Simulation summary

## Cu3AsS4 [P-43m], neutral S vacancy, 32-atom cell, from the pure elements
BEEF-vdW results
remark: doubtful: it includes the strain energy of another functional's geometry
energy of formation: 0.74 eV

## Ti7Cr6 [R-3m], (10-11) surface, 12.3 Å film
LDA results
work function φ: 3.65 eV

## InGa4As4Sb(100) surface [Imm2, No. 44], 6.2 Å thick film
r²SCAN results
EA: 4.68 eV

## α-cristobalite germanium dioxide [P41212, No. 92], neutral H in an interstitial position, supercell of 24 atoms, under oxygen-rich conditions
MACE-MPA-0 (machine-learned potential) results
energy of formation: 0.39 eV

## Mg2AgAlSe4(100) surface [I-42m, No. 121], 14.9 Å thick film
PBEsol results
surface energy per unit area: 0.72 J m-2

## Pd5SnSe [P4/mmm, No. 123], neutral Sn antisite on the Pd site (11-fold site), 28-atom simulation cell, with respect to the elemental phases
rev-vdW-DF2 results
remark: doubtful: it includes the strain energy of another functional's geometry
energy of formation: 1.32 eV

## Li2PdSb [F-43m], neutral Li vacancy (next to 4 Li and 4 Pd), 32-atom cell
WC results
average DOS within approximately ±0.4 eV of the Fermi level: 0.344 states/eV per atom

## Pb3CdSeTe3(010) surface [Amm2, No. 38], 17.6 Å thick film
HSE06 results
calculated bandgap: 1.19 eV

## RbSr2O6I [R-3, No. 148], Te incorporated on the I sublattice, 1 out of 4
B3PW91 results
calculated maximum bandgap in the neighbourhood of the Fermi energy: 3.422 eV
calculated energy gap between occupied and unoccupied states: 1.163 eV
total magnetization of the cell: 1 μ_B
highest spin moment of any atom: 0.151 μ_B

## CaFe2Si2(101) surface [I4/mmm, No. 139], 10.8 Å thick film
r²SCAN results
work function φ: 4.55 eV

## NaCl-type uranium nitride
HISS results
average DOS within approximately ±0.4 eV of the Fermi level: 0.870 states/eV per atom
DOS spin polarization near EF: 80.40 %
highest spin moment of any atom: 2.304 μ_B
measured: ordered moment 0.75 μB (for U)

## MgCd3Ta4Cu16 [P-43m, No. 215]
PET-OMAD-S (machine-learned potential) results
formation energy per atom: 0.10 eV atom⁻¹

## TaSeS [Cm, No. 8]
MS-PBEl results
average DOS within approximately ±0.4 eV of the Fermi level: 0.472 states/eV per atom

## CaHBr2 [P-1, No. 2]
DD-PBE0 results
calculated maximum bandgap in the neighbourhood of the Fermi energy: 8.739 eV
calculated energy gap between occupied and unoccupied states: 8.739 eV

## CuInSTe(010) surface [Cc, No. 9], 4.1 Å thick film
HSE03 results
calculated bandgap: 2.06 eV

## ordered Mg0.2Zn0.8Se [I-4, No. 82]
HSE06 results
a: 9.092 Å
cell length c: 5.755 Å
ρ_calc: 4.752 g/cm³
average nearest-neighbor distance: 2.480 Å
minimum interatomic distance: 2.470 Å

## CuInCrS4 [Imma]
PBEsol results
a: 7.006 Å
b-axis lattice constant: 7.157 Å
cell length c: 10.19 Å

## In4N2PAs [P3m1, No. 156]
r²SCAN+SOC results
average DOS within approximately ±0.4 eV of the Fermi level: 0.083 states/eV per atom

## MgGa2 [I4/mmm, No. 139]
HSE06 results
average DOS within approximately ±0.2 eV of the Fermi level: 0.338 states/eV per atom
mean magnitude of the group velocity on the Fermi surface: 12.69 10⁵ m/s

## YScIrZn(110) surface [F-43m, No. 216], 9.5 Å thick film
optB88-vdW results
average DOS within approximately ±0.2 eV of the Fermi level: 0.798 states/eV per atom

## LaPtPdIn(11-20) surface [P-6m2, No. 187], 11.5 Å thick film
HSE06 results
work function φ: 3.48 eV

## MnSnSb2O8(010) surface [Cmmm, No. 65], 6.8 Å thick film
PBEsol results
remark: not the ground state
work function φ: 5.56 eV

## Al6PAs3Sb2 [Pm, No. 6], neutral missing Sb atom (site 1 of 2), 24-atom simulation cell, with respect to the elemental phases
SCAN results
remark: doubtful: it includes the strain energy of another functional's geometry
energy of formation: 3.56 eV

## ZrMoN2 [P-6m2, No. 187], neutral missing N atom (next to 2 Mo and 3 Zr), calculated in a cell of 32 atoms
MS-B86bl results
average DOS within approximately ±0.4 eV of the Fermi level: 0.413 states/eV per atom

## Hf2RuSi2 [C2/m, No. 12], Co incorporated on the Ru sublattice, 1 out of 6
HSE06 results
average DOS within approximately ±0.4 eV of the Fermi level: 0.345 states/eV per atom

## Ti3Si4C7 [R3m, No. 160]
PBEsol results
remark: doubtful
total (electronic + ionic) dielectric constant: 19.3

## SrIrSi [P4/nmm, No. 129]
optB88-vdW results
average DOS within approximately ±0.4 eV of the Fermi level: 0.473 states/eV per atom

## Ni2In3 [P-3m1, No. 164]
PBEsol results
cell volume per atom: 17.3 Å³ per atom
measured: volume 17.65 Å³/atom (diffraction)

## ordered Sb2Se0.5Te2.5 [P2/m, No. 10], sheet, 1L
r²SCAN+D3(BJ) results
VBM depth below vacuum: 5.01 eV

## Sc4AgCu [P4/mmm, No. 123], Pt incorporated on the Cu sublattice, 1 out of 4
r²SCAN results
remark: doubtful
energy of substitution: -2.49 eV

## KRhSe2(10-10) surface [P-3m1, No. 164], 9.9 Å thick film
HSE06 results
VBM depth below vacuum: 4.63 eV

## gersdorffite-Pca21 (nickel arsenic sulfide), (100) slab, 11.2 Å thick film
HSE06 results
work function φ: 5.29 eV